PET-OMat-S (machine-learned potential) predicts that CsCl-type AuMg has a mean atomic volume of 18 A^3/atom. Experiment gives it a volume of 17.48 Å³/atom (diffraction).
DFT-LDA predicts that KYSn$_{2}$O$_{6}$ (Fm$\bar{3}$m) (remark: doubtful) has a direction-averaged hole mass m$_{h}$ (harmonic mean) of 1.043 mₑ.
GGA-PBEsol gives GaAl$_{2}$As$_{3}$ (I$\bar{4}$m2) a direction-averaged hole mass m$_{h}$ (harmonic mean) of 0.179 mₑ.
PET-MAD-S 1.6 (machine-learned potential) gives rock-salt germanium monotelluride a G$_{Hill}$ of 37.46 GPa, a Hill Young's modulus E$_{H}$ of 89.64 GPa and a structural energy difference relative to the R3m form of 23.45 meV/atom. In the lab, GeTe (R3m) shows a shear modulus of 23.4 GPa (ultrasonic pulse-echo time of flight) and a Young's modulus of 50.9 GPa (resonant ultrasound spectroscopy at room temperature).
PBE+D3(BJ) predicts that γ-indium sulphide (+1% isotropic strain within the (0001) plane) has a strain perpendicular to the (0001) plane of -0.825 %.
r2SCAN meta-GGA gives delafossite copper(I) aluminate (R$\bar{3}$m) (-1.6% isotropic strain within the (0001) plane) a mean atomic volume of 10 A^3/atom. As measured, unstrained CuAlO2 (R-3m) has a volume of 10.04 Å³/atom (diffraction).
GGA-PBE gives an ultrathin sheet of BiIn$_{2}$SbTe$_{6}$ (uniaxial ε = -1% along the shortest lattice translation) a cell length a of 4.293 angstrom, a length of lattice vector b of 7.500 angstrom, a mean nearest-neighbor separation of 2.991 angstrom, a separation of the outermost nuclei along the surface normal of 7.354 angstrom, a minimum distance from Sb to its nearest neighbors of 2.969 angstrom and a largest Sb–ligand distance in the first coordination shell of 3.258 angstrom.
PET-OMat-S (machine-learned potential) gives In2Fe2CSe (P4mm) (+1.6% biaxial strain in the (001) plane) a ΔE vs. the undeformed cell of 4.012 meV/atom and an average in-plane stress (tensile positive) of 1.934 GPa.
GGA-PBE predicts that BiRuLa$_{2}$O$_{6}$ (R3) (at a pressure of 7.5 GPa) has a density of 8.102 g/cm^3, a mean nearest-neighbor separation of 2.135 angstrom, a minimum distance from La to its nearest neighbors of 2.363 angstrom and a largest La–ligand distance in the first coordination shell of 2.590 angstrom.
DFT-LDA predicts that lithium tellurite (Li$_{2}$TeO$_{3}$) (Cc) (+0.5% isotropic strain within the (100) plane) has a mean atomic volume of 12 A^3/atom. Measurements on unstrained Li2TeO3 (C2/m) find a volume of 27.53 Å³/atom (diffraction).
PET-MAD-S 1.6+D3(BJ) (machine-learned potential) predicts that HfCl4 (P2/c) has a mean atomic volume of 27 A^3/atom. In experiments on it, the volume is 27.35 Å³/atom (diffraction).
GGA-PBE predicts that pyrite-type HAlO$_{2}$ has a direction-averaged hole mass m$_{h}$ (harmonic mean) of 1.091 mₑ.
GGA-PBE gives PdCo (R$\bar{3}$m) a mean atomic volume of 13 A^3/atom.
Tersoff (force field) predicts that wurtzite GaAs (P63mc) (-1.6% uniaxial strain along [1-100]) (remark: without LO-TO splitting) has a highest Γ-point phonon frequency of 353 cm^-1. Measurements on GaAs (P63mc) find a highest zone-centre phonon of 267 cm⁻¹ (nanostructure, Raman scattering at room temperature).
r2SCAN+D4 gives ordered K$_{1.5}$Na$_{0.5}$TeO$_{3}$ (P$\bar{3}$) (-2.4% isotropic strain within the (0001) plane) a direction-averaged hole mass m$_{h}$ (harmonic mean) of 2.154 mₑ, a ΔE vs. the undeformed cell of 7.071 meV/atom and an average in-plane stress (tensile positive) of -2.417 GPa.
GGA-PBEsol predicts that HfZr2TiO8 (Pmm2) has a mean atomic volume of 11 A^3/atom.
GGA-PBEsol predicts that Sc$_{5}$AlN$_{6}$ (R32) has a direction-averaged hole mass m$_{h}$ (harmonic mean) of 0.377 mₑ, a G$_{Hill}$ of 72.42 GPa, a Hill Young's modulus E$_{H}$ of 190.8 GPa, a Poisson's ratio (Voigt–Reuss–Hill average) of 0.317 and an aggregate compressional wave velocity V$_{P}$ of 8.586 km s⁻¹.
PET-OMat-S (machine-learned potential) predicts that ZnGeN2 (P3m1) has an incompressibility of 142 GPa.
GGA-PBE predicts that CoNiCu$_{2}$ (P4mm) has a magnetic moment of 0.5 μB per atom.
PET-OMat-S (machine-learned potential) predicts that ordered Ta$_{0.5}$Nb$_{1.5}$Se$_{3}$ (Pm) (+1% isotropic strain within the (001) plane) has a mean atomic volume of 21 A^3/atom.
DFT-LDA predicts that tungstic oxide (WO$_{3}$) (Cmcm) has a mean atomic volume of 13 A^3/atom. When WO3 (P21/c) is measured, the volume is 13.22 Å³/atom (diffraction).
GGA-PBEsol predicts that NaYSi$_{2}$O$_{6}$ (P4/mmm) (at a pressure of 4 GPa) has a C$_{33}$ of 395.3 GPa and a C$_{44}$ of 196.5 GPa.
GGA-PBEsol predicts that ordered Sc$_{0.5}$Ga$_{0.5}$N (P$\bar{4}$m2) has a frequency of the lowest Γ-point optical mode (negative values denote imaginary frequencies) of 193.6 cm^-1, a mean high-frequency relative permittivity of 6.601, an orientationally averaged refractive index in the long-wavelength limit of 2.569 and an optical anisotropy Δn (n$_{e}$ − n$_{o}$) of 0.012.
GGA-PBEsol gives LN (LiNbO$_{3}$) (C2/m) (uniaxially strained by +1% along [010], zero transverse strain) a calculated minimum vertical band gap of 3.729 eV. In the lab, unstrained LiNbO3 (R3c) shows a smallest direct gap of 4.0 eV (single crystal, 298 K, direct transition).